Simulation summary

Task: estimate the PET-OMAD-S (machine-learned potential) result for ScBN2 in P3m1.
Answer: volume per atom 10.0 Å³/atom

Q: What does PET-OMat-S (machine-learned potential) give for NbMoCSi in P3m1?
A: The volume per atom is 13.3 Å³/atom.

Q: What does PBEsol give for TiSeTe in P3m1?
A: The volume per atom is 23.3 Å³/atom.

Q: What does MACE-MPA-0 (machine-learned potential) give for ordered Hf0.5Zr0.5C in P-6m2?
A: The volume per atom is 12.8 Å³/atom.

Task: estimate the LDA result for HfZrSeSTe2 in Pm (2 + 2 superlattice).
Answer: volume per atom 24.8 Å³/atom

Q: What does PBEsol give for AlGaB2P4 in P3m1 ((2+2) SL)?
A: The volume per atom is 15.7 Å³/atom.

Task: estimate the PBEsol result for Sn in Fm-3m.
Answer: volume per atom 26.4 Å³/atom
Experiment gives Sn (I41/amd) a volume of 27.05 Å³/atom (diffraction).

Q: What does PET-OMat-S (machine-learned potential) give for the lanthanum yttrium rhodium arsenide LaYRh2As2 in Pmm2 ((2+2) SL)?
A: The volume per atom is 21.3 Å³/atom.